Calculated properties

BiV5O10 (bismuth vanadium oxide) [P1, no. 1] was studied in r2SCAN+U, where its maximum on-site magnetic moment equals 1.40 Bohr magnetons, its saturation magnetisation μ_0M_s equals 0.447 T and its lowest energy among non-FM spin configurations, referenced to FM equals 4 meV per magnetic atom.

Within r2SCAN meta-GGA, Zr4BN3 [P63/mmc] is found to have a ΔHf of -1.48 eV per atom.

Na2OsO4 (sodium osmium oxide) [P-62m, no. 189] was studied in r2SCAN+rVV10, where its density equals 6.18 g cm⁻³, its formation energy ΔEcp relative to the most competing phases equals 6 meV atom⁻¹ and its cohesive energy per atom equals 4.73 eV per atom.

Within r2SCAN+rVV10, Ba2CaP2 (barium calcium phosphide) [Ibam, no. 72] is found to have a V/N of 33.1 Å3/atom.

Within r2SCAN+rVV10, MgAl2Te4 [I-4] is found to have a density of 4.34 g cm⁻³, a formation energy ΔEcp relative to the most competing phases of -19 meV atom⁻¹ and a cohesive energy per atom of 3.45 eV per atom.

The (11-28) facet of La-Zn-Sn compound LaZnSn [P6_3/mmc, no. 194] was studied in r2SCAN meta-GGA, where its γ_surf equals 1.00 J/m^2.

Within r2SCAN+U, LiNiMnO4 [Imma] is found to have a CBM effective mass of 2.34 m_0.

Within r2SCAN+U, hexagonal CsNiF3 [P63/mmc] is found to have a ΔHf of -2.62 eV per atom.

Within r2SCAN+U, the (110) surface of SrLaFeO4 [I4mm] (remark: may be polar) is found to have a γ_surf of 1.91 J/m^2.

Within r2SCAN+U+rVV10, CrOF [Pmn2_1, no. 31] is found to have a density of 4.62 g cm⁻³ and a formation energy ΔEcp relative to the most competing phases of 50 meV atom⁻¹.

Within r2SCAN meta-GGA, Na2CoSe2 [Ibam] is found to have a density of 3.83 g cm⁻³, a formation energy ΔEcp relative to the most competing phases of -5 meV atom⁻¹ and a cohesive energy per atom of 3.30 eV per atom.

cotunnite-type CaH2 [Pnma, no. 62] was studied in r2SCAN+rVV10, where its calculated Eg equals 3.48 eV.

Within r2SCAN meta-GGA, the Ta-Au compound TaAu [P4/mmm, no. 123] is found to have a magnetic moment of 0.00 μB per atom.

Within r2SCAN meta-GGA, the (103) facet of Ni-Rh-Zn compound NiRh3Zn4 [P4/mmm, no. 123] (NSP calculation) is found to have a workfunction of 4.63 eV.

Within r2SCAN meta-GGA, Fe2BeSi (iron beryllium silicide) [I4/mmm, no. 139] is found to have a maximum on-site magnetic moment of 1.55 Bohr magnetons, a saturation magnetisation μ_0M_s of 0.00 T, a magnitude of the spin polarisation P at the Fermi energy of 0.00 % and a lowest energy among non-FM spin configurations, referenced to FM of -33 meV per magnetic atom.

corundum-type Mg4Ta2O9 was studied in the RPA on the volume (on r2SCAN's orbitals), where its RPA equilibrium volume equals 10.75 Å3/atom. In experiments on it, the volume is 10.82 Å³/atom (diffraction).

Within r2SCAN meta-GGA, Ca2Ta2O6F [Fd-3m, no. 227] is found to have a density of 6.71 g cm⁻³, a formation energy ΔEcp relative to the most competing phases of 77 meV atom⁻¹, a cohesive energy per atom of 6.76 eV per atom and a density of states at the Fermi level of 0.14 per eV per atom.

The (100) facet of WSi (tungsten silicide) [P2_13, no. 198] was studied in r2SCAN meta-GGA, where its γ_surf equals 2.50 J/m^2.

Li8Bi2Te (lithium bismuth telluride) [Immm, no. 71] was studied in r2SCAN meta-GGA, where its density equals 4.49 g cm⁻³, its formation energy ΔEcp relative to the most competing phases equals 23 meV atom⁻¹ and its cohesive energy per atom equals 2.53 eV per atom.

The (301) facet of Ce2Rh4Pt2B (cerium rhodium platinum boride) [I4/mmm, no. 139] was studied in r2SCAN meta-GGA, where its workfunction equals 3.87 eV.

Ba2MgP2 (barium magnesium phosphide) [Cmc2_1, no. 36] was studied in diffusion Monte Carlo on cohesion (with LDA's fixed nodes, against r2SCAN+rVV10), where its ΔE_coh (DMC − DFT) equals -0.32 eV per atom.

CuAlTeS [Cc, no. 9] was studied in r2SCAN meta-GGA, where its V/N equals 22.5 Å3/atom.

Within r2SCAN meta-GGA, the (20-23) facet of Th2NiP2 (thorium nickel phosphide) [P6_3/mmc, no. 194] (NSP calculation) is found to have a γ_surf of 1.54 J/m^2.

KMgPO4·6H2O [P2_1, no. 4] was studied in r2SCAN+rVV10, where its V/N equals 9.1 Å3/atom. As measured, KMgPH12O10 (Pmn21) has a volume of 9.47 Å³/atom (diffraction).

Within r2SCAN meta-GGA, the Sr-Pt-Ga compound SrPtGa [Pnma, no. 62] (NSP calculation) is found to have a density of 8.92 g cm⁻³, a cohesive energy per atom of 4.31 eV per atom and a density of states at the Fermi level of 0.767 per eV per atom.

Within r2SCAN meta-GGA, Y3C2 [P-3m1] is found to have a density of 4.54 g cm⁻³, a formation energy ΔEcp relative to the most competing phases of 11 meV atom⁻¹, a cohesive energy per atom of 5.95 eV per atom and a density of states at the Fermi level of 0.33 per eV per atom.

Within r2SCAN meta-GGA, HoTi2Ga4 [I4/mmm] (no spin) is found to have a V/N of 17.4 Å3/atom.

NbGaGe (niobium gallium germanide) [Cmcm, no. 63] was studied in the RPA on formation and cohesion (on r2SCAN's orbitals), where its atomisation energy per atom within the random phase approximation (RPA) equals 4.89 eV per atom and its RPA formation energy equals -0.37 eV per atom.

Within r2SCAN meta-GGA, the Fe-Mn-Al compound Fe2MnAl [I4/mmm, no. 139] is found to have a ΔHf of -0.10 eV per atom.

Within r2SCAN meta-GGA, the (310) surface of Ta3Sn [Pm-3n] is found to have a workfunction of 4.12 eV.

Within r2SCAN meta-GGA, CuAlSnSe4 (copper aluminum tin selenide) [I-4, no. 82] is found to have an electronic part of the relative permittivity at the r²SCAN level of 8.24.

Within r2SCAN meta-GGA, the (0001) facet of Ni-Ga compound Ni2Ga [P6_3/mmc, no. 194] (NSP calculation) is found to have a γ_surf of 1.82 J/m^2.